| Compound | Space group | Case | Method | Remark | Result | measured |
|---|---|---|---|---|---|---|
| thortveitite-type Mn<sub>2</sub>P<sub>2</sub>O<sub>7</sub> | - | - | DFT-PBE | - | theoretical density 3.615 g cm⁻³; ⟨d<sub>NN</sub>⟩ 1.654 Å; lattice constant a 6.727 Å; unit cell dimension b 8.656 Å; c-axis lattice parameter 4.603 Å; lattice parameter β (conventional cell) 103.3 deg | density = 3.707 g/cm³ (298 K), a = 6.62, b = 8.578, c = 4.538 Å (powder, 296 K, X-ray diffraction, on the paper's own axes) |
| (11-20) Sn<sub>2</sub>NiPtHf<sub>2</sub> surface | R3m | thickness t = 8.7 Å | DFT-PBEsol | - | surface energy 2.0 J m-2 | - |
| Fe2Si | I4/mmm | Sb substituting for Si, 1 in 9 | r2SCAN+rVV10 | doubtful: it includes the strain energy of another functional's geometry | substitutional energy 0.0 eV | - |
| (001) In<sub>2</sub>AuSb<sub>2</sub> surface | P2/c | thickness t = 11.4 Å | DFT-r2SCAN | - | theoretical energy band gap 0.0 eV | - |
| ordered Si<sub>2.5</sub>Ge<sub>0.5</sub>N<sub>4</sub> | Pm | neutral interstitial Ge, 28 atoms per supercell | DFT-PBEsol | - | maximum displacement of a host atom from its unrelaxed position 0.240 Å | - |
| gamma-MoC | - | - | DFT-PBE | - | density of electronic states g(E) within roughly 0.2 eV on either side of the Fermi level 0.207 states/eV per atom; average electron speed at the Fermi level 5.779 10⁵ m/s | - |
| cubic diamond (C) | - | (111) surface plane, slab thickness 16.4 Å, H-passivated | DFT-HSE06 | - | theoretical energy band gap 3.2 eV | C (diamond, Fd-3m): band gap = 5.47 eV (undoped) |
| ordered K<sub>2</sub>Se<sub>0.75</sub>S<sub>0.25</sub> | Pm-3m | - | PET-OMat-S+D3(BJ) (machine-learned potential) | - | polycrystalline transverse sound velocity 1.759 km/s; elastic-constant Debye temperature T<sub>D</sub> 177.9 K | - |
| ordered Ge<sub>0.5</sub>Si<sub>0.5</sub>O<sub>2</sub> | P-42<sub>1</sub>m | neutral Si antisite on the Ge site, supercell size: 24 atoms, reference: pure elements | DFT (LDA) | doubtful: it includes the strain energy of another functional's geometry | formation enthalpy -2.8 eV | - |
| ordered Hf<sub>0.75</sub>Zr<sub>0.25</sub>O<sub>2</sub> | Pmm2 | N incorporated on the O sublattice (site 2 of 6), N doping level: 3.12% | AM05 | - | theoretical maximum gap around the Fermi energy 3.449 eV; theoretical energy gap between occupied and unoccupied states 0.189 eV | - |
| In | - | (100) film, ca. 8 Å thick, outermost indium exchanged for tin | DFT (LDA) | doubtful | density of electronic states g(E) within roughly 0.2 eV on either side of the Fermi level 0.499 states/eV per atom | - |
| ordered Zr<sub>0.25</sub>Hf<sub>0.25</sub>Ti<sub>0.5</sub>O<sub>2</sub> | P2 | - | DFT-r2SCAN | - | theoretical energy band gap 3.2 eV | - |
| (0001) SnCu<sub>3</sub> surface | P6<sub>3</sub>/mmc | thickness t = 8.5 Å | DFT-PBEsol | - | surface energy 1.1 J m-2 | - |
| HfTiSi2 | - | (100) film, about 7 Å thick (on the ordered crystal's own axes), with Zr for the outermost Ti | DFT-PBEsol | - | ⟨d<sub>NN</sub>⟩ 2.499 Å; thickness between the outermost atoms 5.717 Å; nearest-neighbour separation between a substitutional atom and the host film 2.608 Å | - |
| (11-20) Al<sub>3</sub>PAs<sub>2</sub> surface | P3m1 | thickness t = 9.9 Å | HSEsol | - | ionization potential 6.0 eV | - |
| (100) GaMnNi<sub>2</sub> surface | I4/mmm | thickness t = 5.6 Å | DFT-PBEsol | - | net magnetization 1.1 μ_B/atom | - |
| LiBaBi | P-6m2 | (11-20) surface, 9.7 Å film | DFT-r2SCAN | - | EA 2.4 eV | - |
| BNbO4 | I41/amd | - | DFT-r2SCAN | - | theoretical E<sub>g</sub> (direct) 3.313 eV | - |
| C15 Zn<sub>2</sub>Zr | Fd-3m | Ti incorporated on the Zr sublattice, site fraction 1/8 | DFT-PBEsol | - | substitutional energy 0.4 eV | - |
| hexagonal Ta<sub>2</sub>N | P-31m | neutral Ta vacancy defect, supercell size: 27 atoms, chemical potential limit: N-rich | rSCAN | doubtful: it includes the strain energy of another functional's geometry | formation enthalpy 1.1 eV | - |
| (11-20) ordered Ta<sub>0.5</sub>Nb<sub>0.5</sub>C surface | P-6m2 | thickness t = 9.1 Å | PET-OMat-S (machine-learned potential) | - | surface energy 2.3 J m-2 | - |
| WMo3S7Se | P3m1 | I substituting for S (site 2 of 7), 1 in 28 | r2SCAN+D3(BJ)-ATM | - | theoretical maximum gap around the Fermi energy 0.711 eV; theoretical energy gap between occupied and unoccupied states 0.000 eV | - |
| CdPbO2 | P4mm | - | DFT (LDA) | doubtful: it includes the strain energy of another functional's geometry | formation enthalpy -1.1 eV atom⁻¹ | - |
| (11-20) SnPbSSe surface | P3m1 | thickness t = 6.2 Å | DFT-PBEsol | - | EA 4.1 eV | - |